First-principles data

A Cd substitutional on Mg in ilmenite-type MgTiO3 (1 in 8) was studied in N12, where its calculated largest spacing between adjacent energy levels near the Fermi level equals 3.288 eV and its calculated energy of the lowest unoccupied state relative to the highest occupied state equals 3.288 eV. Experimentally, undoped MgTiO3 (R-3) has a band gap of 3.7 eV (298 K). A Ti substitutional on Po in PoI4 (space group C2/c) (1 in 8) was studied in HLE17, where its calculated largest spacing between adjacent energy levels near the Fermi level equals 1.347 eV and its calculated energy of the lowest unoccupied state relative to the highest occupied state equals 1.347 eV. Mg11MnB4N12 (space group Amm2) (far pair) was studied in HSE06, where its calculated largest spacing between adjacent energy levels near the Fermi level equals 1.364 eV, its calculated energy of the lowest unoccupied state relative to the highest occupied state equals 1.364 eV, its total spin magnetic moment of the cell equals 10 μ_B and its largest single-site spin moment (m_max) equals 4.093 μ_B. A La substitutional on Zr in Ba2ZrTiO6 (space group Fm-3m) (1 in 4) was studied in HSE06, where its calculated largest spacing between adjacent energy levels near the Fermi level equals 3.369 eV, its calculated energy of the lowest unoccupied state relative to the highest occupied state equals 0.000 eV and its largest single-site spin moment (m_max) equals 0.173 μ_B. In the lab, undoped Ba2ZrTiO6 (alloy, Pm-3m) shows a band gap of 3.3 eV (diffuse reflectance). An In substitutional on Ge in YAlGeO5 (space group Pbam) (1 in 4) was studied in DD-RSH-CAM, where its calculated largest spacing between adjacent energy levels near the Fermi level equals 4.655 eV, its calculated energy of the lowest unoccupied state relative to the highest occupied state equals 0.000 eV, its total spin magnetic moment of the cell equals 1 μ_B and its largest single-site spin moment (m_max) equals 0.307 μ_B. Mn4SnO8 (space group C2/m) was studied in SCAN (remark: not the ground state), where its calculated largest spacing between adjacent energy levels near the Fermi level equals 0.755 eV and its calculated energy of the lowest unoccupied state relative to the highest occupied state equals 0.755 eV. Within r²SCAN+D4, Sb substituting for Se (site 1 of 4) in In7GaSe4S4 (space group P1) (1 in 8) (remark: doubtful) is found to have a calculated largest spacing between adjacent energy levels near the Fermi level of 0.672 eV. Within r²SCANh, a Mo substitutional on Si (site 5 of 5) in 15R-SiC (5% Mo) (remark: doubtful) is found to have a calculated largest spacing between adjacent energy levels near the Fermi level of 0.992 eV. As measured, undoped SiC (15R, R3m) has a band gap of 3.0 eV (indirect). Within r²SCANh, a neutral Hg vacancy in BaSrHgSn (space group F-43m) (32-atom cell) is found to have a calculated largest spacing between adjacent energy levels near the Fermi level of 0.631 eV and a calculated energy of the lowest unoccupied state relative to the highest occupied state of 0.631 eV. Within HSEsol, CdHg2SeTe2 (space group I-4m2) is found to have a calculated largest spacing between adjacent energy levels near the Fermi level of 0.332 eV and a calculated energy of the lowest unoccupied state relative to the highest occupied state of 0.332 eV. A Sc substitutional on Lu (site 2 of 2) in Lu2TaNbO8 (space group P2) (1 in 4) was studied in HSE06, where its calculated largest spacing between adjacent energy levels near the Fermi level equals 5.471 eV and its calculated energy of the lowest unoccupied state relative to the highest occupied state equals 5.471 eV. Within r2SCAN, a S substitutional on Br (next to 2 Ca) in Rb2CaBr4 (space group C2/m) (1 in 20) is found to have a calculated largest spacing between adjacent energy levels near the Fermi level of 3.272 eV and a calculated energy of the lowest unoccupied state relative to the highest occupied state of 1.358 eV. Cd2SnSiO6 (space group R3) was studied in HSE06, where its calculated largest spacing between adjacent energy levels near the Fermi level equals 3.347 eV and its calculated energy of the lowest unoccupied state relative to the highest occupied state equals 3.347 eV. Ag substituting for Cd (site 1 of 2) in Mg2CdZnO4 (space group Pm) (1 in 4) was studied in DD-PBE0 (remark: doubtful), where its calculated largest spacing between adjacent energy levels near the Fermi level equals 1.802 eV. Al2S2Se (space group I41md) was studied in HSE12, where its calculated largest spacing between adjacent energy levels near the Fermi level equals 4.189 eV and its calculated energy of the lowest unoccupied state relative to the highest occupied state equals 4.189 eV. A neutral O vacancy (site 3 of 3) in Ca3MgO4 (space group Pmmm) (32-atom cell) was studied in HSE06, where its calculated largest spacing between adjacent energy levels near the Fermi level equals 2.935 eV and its calculated energy of the lowest unoccupied state relative to the highest occupied state equals 2.341 eV. Within MGGAC, a Ga substitutional on Sn in SnSSe (space group P63mc) (1 in 8) (remark: doubtful: the cells may be in different spin or electronic states, so their differences needn't come from the stated change) is found to have a calculated largest spacing between adjacent energy levels near the Fermi level of 1.167 eV. In the lab, SnSSe (alloy, P-3m1) shows a band gap of 1.59 eV (nanostructure, diffuse reflectance). Within HSE06, Al5P4Sb (space group I-4) is found to have a calculated largest spacing between adjacent energy levels near the Fermi level of 2.050 eV and a calculated energy of the lowest unoccupied state relative to the highest occupied state of 2.050 eV. Within PBE0, Cd4HgZnS6 (space group P3m1) is found to have a calculated largest spacing between adjacent energy levels near the Fermi level of 2.329 eV and a calculated energy of the lowest unoccupied state relative to the highest occupied state of 2.329 eV. A Te substitutional on Se (site 3 of 4) in GeSb4Se7 (space group P-3m1) (1 in 28) was studied in HSE06, where its calculated largest spacing between adjacent energy levels near the Fermi level equals 0.383 eV and its calculated energy of the lowest unoccupied state relative to the highest occupied state equals 0.383 eV. Within PBEsol, a Si substitutional on Al (site 2 of 5) in Ga3Al5P5Sb3 (space group Pmm2) (1 in 10) is found to have a calculated largest spacing between adjacent energy levels near the Fermi level of 0.246 eV and a calculated energy of the lowest unoccupied state relative to the highest occupied state of 0.000 eV. CdZnTe2 (space group P3m1) was studied in r2SCAN, where its calculated largest spacing between adjacent energy levels near the Fermi level equals 1.230 eV and its calculated energy of the lowest unoccupied state relative to the highest occupied state equals 1.230 eV. Te substituting for Se (next to 3 Hf) in Hf2ZrS4Se2 (space group P3m1) (1 in 8) was studied in HSE06+D3(BJ), where its calculated largest spacing between adjacent energy levels near the Fermi level equals 0.689 eV and its calculated energy of the lowest unoccupied state relative to the highest occupied state equals 0.689 eV. rutile SnO2 (space group P42/mnm) was studied in LDA, where its calculated largest spacing between adjacent energy levels near the Fermi level equals 0.801 eV and its calculated energy of the lowest unoccupied state relative to the highest occupied state equals 0.801 eV. When it is measured, the band gap is 3.64 eV. Bi2OS2 (space group P4/nmm) was studied in DD-RSH-CAM, where its calculated largest spacing between adjacent energy levels near the Fermi level equals 1.287 eV and its calculated energy of the lowest unoccupied state relative to the highest occupied state equals 1.287 eV. In experiments on it, the optical gap is 0.99 eV (from a Tauc plot that assumes a direct transition, at an unstated temperature, by diffuse reflectance, on a powder). Within HSEsol, a Bi substitutional on Ag in wurtzite-stannite Ag2HgSnSe4 (1 in 8) is found to have a calculated largest spacing between adjacent energy levels near the Fermi level of 0.795 eV and a calculated energy of the lowest unoccupied state relative to the highest occupied state of 0.795 eV. Within PBEsol, NaAuS2O8 (space group P21/c) is found to have a calculated largest spacing between adjacent energy levels near the Fermi level of 2.691 eV and a calculated energy of the lowest unoccupied state relative to the highest occupied state of 2.019 eV. A neutral Hf vacancy (site 2 of 2) in Hf3GeO8 (space group P2/m) (24-atom cell) was studied in PBEsol (remark: doubtful: the moment doesn't fit the electron count, so bands are partly filled on this k-mesh), where its calculated largest spacing between adjacent energy levels near the Fermi level equals 2.192 eV and its calculated energy of the lowest unoccupied state relative to the highest occupied state equals 0.000 eV. An Al substitutional on Mn in K2MnH6 (space group Fm-3m) (1 in 4) was studied in HSE06, where its calculated largest spacing between adjacent energy levels near the Fermi level equals 2.282 eV, its calculated energy of the lowest unoccupied state relative to the highest occupied state equals 0.559 eV, its total spin magnetic moment of the cell equals 10 μ_B and its largest single-site spin moment (m_max) equals 3.248 μ_B. Within r2SCAN, ScInAlN3 (space group C2/c) is found to have a calculated largest spacing between adjacent energy levels near the Fermi level of 2.347 eV and a calculated energy of the lowest unoccupied state relative to the highest occupied state of 2.347 eV. CsPbInCl6 (space group P312) was studied in evGW0@r²SCAN, where its calculated largest spacing between adjacent energy levels near the Fermi level equals 6.480 eV and its calculated energy of the lowest unoccupied state relative to the highest occupied state equals 6.480 eV. Within HSE06, a neutral vacancy on the Ga sublattice (site 2 of 3) in InGa6P7 (space group P1) (28-atom cell) (remark: doubtful: the moment doesn't fit the electron count, so bands are partly filled on this k-mesh) is found to have a calculated largest spacing between adjacent energy levels near the Fermi level of 1.246 eV, a calculated energy of the lowest unoccupied state relative to the highest occupied state of 0.000 eV, a total spin magnetic moment of the cell of 1.75 μ_B and a largest single-site spin moment (m_max) of 0.430 μ_B.